Calculated properties

LiScSTe (P3m1, No. 156) by rSCAN => volume 24.0 Å³/atom
rock-salt CsF by r²SCAN => volume 27.2 Å³/atom [measured: volume 27.11 Å³/atom (diffraction)]
YIn₂Al (P4/mmm, No. 123) by HSE12s => volume 22.8 Å³/atom
PdNiAgIn₂ (P3m1, No. 156), pressure: 4 GPa by r²SCAN => a-axis lattice constant 4.320 Å, cell parameter along the c axis 5.408 Å, mass density 9.547 g cm⁻³, average nearest-neighbour interatomic distance 2.623 Å, minimum first-shell distance around Ag 2.701 Å, maximum distance from Ag to its first-shell neighbors 2.962 Å
Sr₂CdP₂ (Cmc2₁, No. 36) by optB88-vdW => hole eff. mass (directional harmonic avg.) 0.320 m_e
Ge₂Bi₂S₅ (P3̄m1, No. 164) by LDA => volume 21.9 Å³/atom
Au₄AgSn₃ (Pmm2, No. 25) by rSCAN => density of electronic states g(E) within roughly 0.2 eV on either side of the Fermi level 0.368 states/eV per atom
NbPdGe (P6₃mc, No. 186) by PET-MAD-S 1.6 (machine-learned potential) => lowest optical-branch frequency at the BZ center (negative for an imaginary mode) 110.9 cm⁻¹
Zr₃MoIn₂C₂ (P3m1, No. 156) by GGA-PBEsol => ΔE_f -0.61 eV per atom
TiRu₂RhAl₂ (Cmmm, No. 65), ε_[010] = +2.4%, uniaxial by GGA-PBEsol (remark: without LO-TO splitting) => highest Γ-point phonon frequency 343 cm⁻¹
InGa₃P₃Sb (P3m1, No. 156) by PBEsol+D3(BJ) (remark: without LO-TO splitting) => highest Γ-point phonon frequency 379 cm⁻¹
MnFeInGa (Pmmm, No. 47), biaxial ε_∥ = -3%, (010) plane by optB88-vdW => net magnetic moment μ 1.16 μB per atom